Computed values

Q: What does LDA give for TaVSi4 (P2) (+2% biaxial strain in the (001) plane)?
A: The N(E) within ~0.4 eV of E_F is 0.401 states/eV per atom and the direction-averaged in-plane stress σ_ip (positive for tension) is 8.858 GPa.

Measurements on LaCu2 (P6/mmm) find a volume of 20.81 Å³/atom (diffraction).
Q: What does LDA give for LaCu2 (P6/mmm)?
A: The average volume per atom is 19.5 Å³/atom.

Q: What does PBE give for PtPdSi2 (P21/m) (-1.5% uniaxial strain along [100], other dimensions held)?
A: The N(E) within ~0.2 eV of E_F is 0.233 states/eV per atom.

Q: What does r²SCAN give for Hg2BrI (I4mm) (+2% biaxial strain in the (110) plane)?
A: The electron band mass is 0.34 m0.

Q: What does PBEsol give for PbPd3Te4 (Pmmm) (remark: doubtful: it includes the strain energy of another functional's geometry)?
A: The formation energy from the elements is -0.12 eV atom⁻¹.

Task: estimate the HSE06@PBE result for Pb2GaSbO6 (P4/mmm) (+1.5% uniaxial strain along [110]).
Answer: calculated bandgap energy 1.80 eV

Task: estimate the PBEsol result for TiSi2O6 (C2) (-2.4% biaxial strain in the (001) plane, other dimensions held).
Answer: average nearest-neighbor distance 1.653 Å, min. Ti–1NN distance 1.804 Å and maximum first-shell Ti–neighbour separation r_max 1.809 Å

Q: What does PBE give for ZnGeNAs (P3m1) (at 5 GPa)?
A: The (V − V_0)/V_0 is -5.548 %.

Q: What does LDA give for In2SeS (P-6m2)?
A: The C33 is 36.59 GPa and the C44 is 11.00 GPa.

Q: What does PET-OMat-S (machine-learned potential) give for LaSc2N3 (P-3m1)?
A: The formation energy from the elements is -1.62 eV atom⁻¹.

Task: estimate the Tersoff (force field) result for GeSi7 (R3m) (-1.6% biaxial strain in the (0001) plane).
Answer: strain energy 6.787 meV per atom and direction-averaged in-plane stress σ_ip (positive for tension) -3.450 GPa

Task: estimate the MACE-MPA-0 (machine-learned potential) result for VW (Cmmm) (+2% biaxial strain in the (001) plane).
Answer: strain energy 15.93 meV per atom and direction-averaged in-plane stress σ_ip (positive for tension) 8.319 GPa